Calculated properties

With DFT-LDA, we obtain for a (100)-oriented tetragonal HfO$_2$ surface (7.1 Å film) an electron affinity of 2.50 eV. Experiment gives HfO2 (phase not stated) an electron affinity of 2.5 eV. Calculations on monoclinic Al$_9$NbTi$_2$ in C2/m with DFT (PBEsol) yield a lattice constant a of 9.387 Å, a lattice constant b of 3.816 Å and a lattice constant c of 11.44 Å. Calculations on the (11-20) surface of NiAs-type PtSn in P63/mmc (4.1 Å film) with DFT (PBEsol) yield a mean distance to the nearest neighbour of 2.685 Å, a distance between the film's outermost nuclei of 2.948 Å and a shortest distance between two atoms of 2.685 Å. Calculations on a (010)-oriented monoclinic HfCs$_2$S$_3$ surface in P2$_1$/m (7.7 Å film) with DFT (PBE) (remark: doubtful: it includes the strain energy of another functional's geometry) yield a surface energy of 0.02 J/m². With TPSS, we obtain for a substitutional Bi impurity at the Si site in rutile-type SiO$_2$ (1 in 8) (remark: doubtful) a net spin moment of the cell of 0.499 μB and a largest spin moment on one atom of 0.137 μB. Calculations on a two-dimensional structure of paraguanajuatite (Bi$_2$Se$_3$) (1 layer) with hybrid DFT (HSE06) yield a computed band gap of 1.50 eV. When Bi2Se3 (tetradymite-type layered, R-3m) is measured, the optical gap is 0.58 eV (few layers, film, 4 layers, optical absorption). With DFT (PBEsol), we obtain for tetragonal gamma-AlLiO$_2$ a static dielectric constant of 6.1. With DFT (PBEsol), we obtain for a neutral O vacancy (site 1 of 3) in Ta2O5 in Cmmm (28-atom cell, Ta-rich) a formation energy of 1.83 eV. Calculations on the (110) surface of RuIrSi2 in P4/mmm (19.0 Å film) with r2SCAN+SOC (remark: doubtful: it includes the strain energy of another functional's geometry) yield a surface energy of 0.54 J/m². With r2SCAN+D3(BJ), we obtain for a neutral C interstitial in trigonal Te in P3221 (27-atom cell) a largest shift of a host atom of 1.395 Å. With DFT (PBE), we obtain for Li3MgAg4 in Im-3m (remark: doubtful) a density of states within about 0.4 eV of the Fermi level of 0.314 states/eV per atom. Calculations on a (110) surface slab of PtCs$_2$Br$_6$ (about 8 Å thick (on the ordered crystal's own axes)) with DFT (PBE) yield an electron affinity of 4.69 eV. With DFT (PBEsol), we obtain for L10 AuPd a mean Fermi velocity of 4.972 10⁵ m/s. With DFT (PBE), we obtain for Sn substituting for In in Ag3In2BiO6 in C2/m (1 in 6) (remark: doubtful: it includes the strain energy of another functional's geometry) a substitution energy of 0.67 eV. With DFT (PBEsol), we obtain for a (110)-oriented tetragonal ordered Zr$_{0.5}$Ti$_{0.5}$N surface in P4/mmm (6.7 Å film) a surface energy of 1.55 J/m². With PET-OMAD-S (machine-learned potential), we obtain for a substitutional Sn impurity at the Sb site in rhombohedral ZrMgSb$_2$ in R-3m (1 in 14) a substitution energy of 0.88 eV. With DFT (PBEsol), we obtain for tetragonal Au$_2$Y$_3$ in P4/mbm a density of states within about 0.4 eV of the Fermi level of 1.080 states/eV per atom. Calculations on neutral antisite Ti on the Si sublattice (site 2 of 3) in monoclinic ordered TiSi$_{0.75}$Ge$_{0.25}$ in P2/m (32-atom cell, from the pure elements) with DFT (PBEsol) yield a formation energy of 0.83 eV. Calculations on Sb4SeS3Te2 in Pm with PET-OMat-S+D3(BJ) (machine-learned potential) yield a shear modulus (Hill average) of 16.15 GPa, a Young's modulus (Hill average) of 41.13 GPa, a highest zone-centre vibration of the computed cell of 241.3 cm⁻¹, an energy of mixing from Sb2Se2Te and Sb2S2Te in the R3m structure of -1.954 meV/atom and a Poisson's ratio (Hill average) of 0.274. With DFT (PBEsol), we obtain for a neutral Hf vacancy in a sheet of HfTe$_2$ (36-atom cell, Hf-rich) a formation energy of 4.43 eV. Calculations on Cu2CdSnO4 in C2/m with DFT (PBEsol) yield a shortest distance between two atoms of 1.825 Å. Calculations on monoclinic ordered MgGeAs$_{0.5}$P$_{1.5}$ in C2 with SevenNet-0 (machine-learned potential) yield a formation energy of -0.32 eV per atom. Calculations on a (110)-oriented tetragonal SnSi$_2$ surface in I4/mmm (4.7 Å film) with PW91+SOC (remark: doubtful: the k-mesh, or the interpolation on it, may be too coarse) yield a density of states within about 0.2 eV of the Fermi level of 0.529 states/eV per atom. Calculations on alpha-GeS with optB88-vdW yield a formation energy of -0.49 eV per atom. Experiment gives it a formation enthalpy of -69 kJ/mol, or -0.358 eV/atom (orthorhombic). With DFT (PBEsol), we obtain for Hf substituting for Ta in TaMo in Pm-3m (1 in 16) a density of states within about 0.4 eV of the Fermi level of 0.726 states/eV per atom. With DFT-LDA, we obtain for a two-dimensional structure of tetragonal Pb$_4$AgO$_4$Cl in P4/n (1 layer) (remark: doubtful: it includes the strain energy of another functional's geometry) a formation energy of -0.97 eV per atom. With DFT (r2SCAN), we obtain for monoclinic ordered Co$_3$NiSi$_{0.5}$Ge$_{1.5}$ in Pm a volume of 11.2 Å³ per atom. Calculations on a neutral Mo vacancy (next to 6 Se) in WMoSe3Te in P3m1 (36-atom cell) with DFT-LDA yield a computed gap between filled and empty levels of 0.000 eV. With DFT (PBE), we obtain for Hf3NbN4 in Pm-3m a lattice constant a of 4.515 Å. Calculations on a (101)-oriented ThCr2Si2-type Co$_2$LaP$_2$ surface (10.6 Å film) with DFT (PBEsol) yield a density of states within about 0.2 eV of the Fermi level of 0.795 states/eV per atom and a largest spin moment on one atom of 0.000 μB. With DFT (PBEsol), we obtain for C substituting for N (next to 6 Zr) in Zr2NbN3 in P-3m1 (1 in 12) a substitution energy of 1.84 eV. Calculations on GaAl2N2As in P21 with DFT (PBE) yield a lowest optical phonon at the zone centre (negative if imaginary) of 114.7 cm⁻¹ and a mean electronic relative permittivity of 7.991.